Ag12 Cr2 Mo1 (I4/m) / GGA-PBEsol / volume: 16.3 Å³/atom
K2 La1 O6 Ru1 (Fm$\bar{3}$m) / r²SCAN / volume: 15.3 Å³/atom
Ag2 Ga2 Y1 (I4/mmm), in the YAg$_2$Si$_2$ lattice / r²SCAN / elastic constant C33: 159.9 GPa / elastic constant C44: 48.87 GPa / Poisson's ratio (Hill average): 0.382
Ir1 Si1 Ti1 (Pnma), under uniaxial strain of -0.5% in the [001] direction / PET-OMAD-S (machine-learned potential) / volume: 14.3 Å³/atom
α-YSF (P4/nmm) / HSE / volume: 16.1 Å³/atom; vs lab value: YSF (P63/mmc): volume = 19.88 Å³/atom (diffraction)
Zr4ZnC2Bi (P-6m2) / MACE-MPA-0 (machine-learned potential) / energy of formation: -0.65 eV/atom
Mo1 Si2 W3 (Fmm2), under uniaxial strain of -2% in the [100] direction / CHGNet 0.3.0 (machine-learned potential) / energy relative to the unstrained cell: 2.007 meV/atom / uniaxial stress, positive in tension: -2.022 GPa
Pd2Pt2Cu (Cmcm) / r2SCAN+rVV10 / density of states within about 0.2 eV of the Fermi level: 1.426 states/eV per atom